[DFT-PBEsol] ZrNb2MoN4 [P-3m1]: volume = 10.8 Å3/atom
[DFT-PBE] Cd5HgZn2Se8 [P3m1], +2% [0001] uniaxial strain: volume = 28.6 Å3/atom
[rigid-ion Morse (force field)] SnGeO4 [P2/c], +2% biaxial strain in the (001) plane: volume = 10.8 Å3/atom
[PET-OMat-S (machine-learned potential)] Na2ZnBr4 [Pnma], +1.6% isotropic strain within the (001) plane: volume = 32.1 Å3/atom [lab value: unstrained Na2ZnBr4 (Pnma): volume 29.81 Å³/atom (diffraction)]
[DFT-PBE] NdLaAl2Si2 [Imm2]: volume = 22.4 Å3/atom
[PET-MAD-S 1.6 (machine-learned potential)] RbSrInP2 [P-4m2]: volume = 37.4 Å3/atom
[MACE-MPA-0 (machine-learned potential)] L12 FeNi3: volume = 11.2 Å3/atom [lab value: volume 11.14 Å³/atom (diffraction)]
[DFT-r2SCAN] Ta2Nb3C2N3 [Amm2], -1% isotropic strain within the (001) plane: volume = 10.9 Å3/atom
[DFT-PBE] Fe3Rh2Ge [Fd-3m]: volume = 14.4 Å3/atom
[SevenNet-l3i5 (machine-learned potential)] V2AlO4 [I4_1/amd]: volume = 10.6 Å3/atom [lab value: V2AlO4 (Fd-3m): volume 9.82 Å³/atom (diffraction)]
[PET-OMat-S (machine-learned potential)] PtNiGe3 [P3m1]: volume = 16.8 Å3/atom
[GFN1-xTB (tight binding)] Ga3AlO6 [Cm], -1.5% [001] uniaxial strain: volume = 11.0 Å3/atom
[DFT-r2SCAN] HZO [P-4m2]: volume = 11.1 Å3/atom
[DFT-PBEsol] C15 LaIr2, +2.4% [110] uniaxial strain: volume = 18.7 Å3/atom [lab value: unstrained LaIr2 (Fd-3m): volume 18.92 Å³/atom (diffraction)]
[DFT-PBE] SnZrO3 [Pm-3m]: volume = 14.5 Å3/atom
[PBE+U] CoTeO2F2 [C2/c]: volume = 13.0 Å3/atom
[DFT-r2SCAN] thorium germanate [I4_1/a]: volume = 12.8 Å3/atom [lab value: ThGeO4 (I41/amd): volume 14.24 Å³/atom (diffraction)]
[DFT-PBE] bcc calcium: volume = 42.2 Å3/atom [lab value: Ca (Fm-3m): volume 43.63 Å³/atom (299 K, diffraction)]
[DFT-PBEsol] La2TiBiO6 [R3]: volume = 15.7 Å3/atom
[Stillinger-Weber (force field)] CdZnSSe [P3m1]: volume = 23.4 Å3/atom
[DFT-PBEsol] rock salt copper(I) chloride: volume = 15.7 Å3/atom [lab value: CuCl (P63mc): volume 21.25 Å³/atom (diffraction)]
[DFT-r2SCAN] ZrCuSiAs [P4/nmm], +1% biaxial strain in the (001) plane: volume = 16.4 Å3/atom
[rigid-ion Morse (force field)] Sr2ZrTiO6 [Fm-3m], +1% [111] uniaxial strain: volume = 13.2 Å3/atom
[DFT-PBEsol] orthorhombic antiperovskite Ca3NAs, +0.5% isotropic strain within the (010) plane: volume = 21.0 Å3/atom [lab value: unstrained Ca3NAs (Pnma): volume 21.59 Å³/atom (diffraction)]
[PET-OMat-S (machine-learned potential)] Mg2AlNbO6 [R3], R3 atomic arrangement with 77% mixed pairs: volume = 10.5 Å3/atom
[rSCAN] ilmenite cadmium metastannate: volume = 13.1 Å3/atom
[rev-vdW-DF2] CdSn3O4 [P4mm]: volume = 18.0 Å3/atom
[r2SCAN+D3(BJ)] tetragonal tin monoxide, -1% isotropic strain within the (001) plane: volume = 17.0 Å3/atom [lab value: unstrained SnO (P4/nmm): volume 17.46 Å³/atom (diffraction)]
[DFT-PBEsol] Cd2Zn6S7Se [Cm], +1.5% isotropic strain within the (010) plane: volume = 21.3 Å3/atom
[DFT-PBEsol] KCoNiIn9 [P-6m2], +2.4% biaxial strain in the (10-10) plane: volume = 23.8 Å3/atom
[DFT-PBE] KAgGeF6 [F-43m]: volume = 17.5 Å3/atom
[DFT-PBEsol] InGaSb2 [P3m1], -1% biaxial strain in the (0001) plane: volume = 30.9 Å3/atom